Simulation summary

crystal; symmetry; system; theory; remark; calculated E_gap [eV]; experiment
YAuCu; I4mm; -; HSE06; -; 0.00; -
CdSnAsSb; R3m; on the lattice of ZnSnAsSb; HSE06; doubtful; 0.25; -
Pb7Sn3; C2/m; +1% biaxial strain in the (001) plane; HSE06; -; 0.00; -
BaTa2O6 (barium metatantalate); P-31m; -3% biaxial strain in the (11-20) plane; r2SCAN; -; 4.80; unstrained BaTa2O6 (orthorhombic): band gap 4.1 eV
V2TeSe3; P-3m1; -; r2SCAN+D3(BJ); -; 0.00; -
CsBrF6 (cesium hexafluorobromate); R-3m; +2.25% biaxial strain in the (11-20) plane, other dimensions held; HSE06; -; 5.30; -
BaCaBiAsO6; R3; -; HSE06; -; 3.03; -
Ti2GaGe3; Amm2; +2.4% biaxial strain in the (001) plane, other dimensions held; HSE06; -; 0.00; -
LiCl2; P-1; -; AM05; -; 2.60; -
cubic copper nitride; -; -; BLYP; -; 0.84; band gap 1.75 eV
SrPbBrCl3; Pmm2; -; HSE06; -; 4.04; -
Sn2Si3C4Ge; R3m; -; HSEsol; -; 0.00; -
ScAsO3; R3m; -; RS-DDH; -; 6.51; -
ordered NbSe1.75S0.25; R3m; -; LDA; -; 0.00; -
CdZnGa4O8; R3m; -; LDA; -; 0.89; -
SrAu2Te2; I4/mmm; -; revTPSS; -; 0.00; -
TiPt5P; P4/mmm; +2.25% shear strain between [110] and [001]; PBEsol+DMFT; -; 0.00; -
AgZnInSeS2; P1; -; mTASK; -; 1.56; -
CsMg4P2As; P4/mmm; -; B3LYP; -; 2.49; -
MoVSe4; P-6m2; -; HSE06+D3(BJ); -; 0.40; -
La3Tl3S3TeSe2; Cm; -; GW (G0W0@r2SCAN); -; 2.75; -
ordered Sc0.5Al0.5N; C2/m; -; M05-2X; -; 5.52; -
NaGaAs; C2/m; -2% biaxial strain in the (001) plane; PBEsol; -; 0.29; -
LuBi2O4Cl; P4/mmm; -; HSE06; -; 2.49; -
NiAu4Cu; P4/mmm; -; HSE06; -; 0.00; -
Rb2LiIrO6; Fm-3m; -; SCAN0; -; 1.90; -
CaAg2Si2; I4/mmm; -; HSE06; -; 0.00; -
LaAuO2; R-3m; +1.5% biaxial strain in the (0001) plane; HSE06; -; 3.58; -
LaVO4 (lanthanum vanadate); I41/a; -; HSE06; -; 4.79; LaVO4 (monoclinic monazite, P21/c): band gap 3.4 eV (powder, 300 K, diffuse reflectance)
GaInSSe; R3m; on the lattice of ScInSSe; SCAN+rVV10; -; 0.21; -
HgIn2Se2; R-3m; -; HSE06; -; 1.71; -
AuGaS2; R-3m; on the lattice of AuAlS2; r2SCAN; -; 0.90; -